Formula	Symmetry	Case	lab value	Method	Computed VBM–CBM gap [eV]
K2SnHfSe4	Cmmm	P2/m order with 62% unlike pairs	-	BEEF-vdW	0.5
Sc₂Y₃SiTe₅	C2/m, monoclinic	+0.8% isotropic strain within the (010) plane	-	HSEsol+SOC	0.0
Au₄TeO₅	I4mm, tetragonal	-	-	HISS	0.0
NbS₂	R3m, rhombohedral	-	NbS2 (phase not stated): band gap 0 eV (a metal, no gap)	PBEsol+DMFT	0.0
SnFe₃	P6₃/mmc, hexagonal	ε_[11̄00] = +0.5%, uniaxial	-	HISS	0.0
Cu₂GeSe₃	Cc, monoclinic	+3.6% [100]/[010] shear strain	unstrained Cu2GeSe3 (Cc): band gap 0.81 eV (300 K, optical absorption edge)	HSE06	0.5
cubic inverse perovskite Ca₃GeO	-	P = 2 GPa	Ca3GeO (Imma): optical gap 0.8 eV (from a Tauc plot for a direct gap, at room temperature, by diffuse reflectance, on a pressed powder)	r2SCAN	0.2
Sr2Y2O5	P4/mmm	-	-	HISS	4.3
RhYH₆	R3̄m, rhombohedral	-	-	PBE0	2.6
TaZr₂Sb	P4/mmm, tetragonal	-	-	HSE06	0.0
Sn2ZrS4Te2	P-3m1	at 2 GPa	-	HSE06	0.0
AlGaSc₂N₄	I4̄, tetragonal	+3% [110] uniaxial strain, lateral dimensions fixed	-	PBEsol	2.7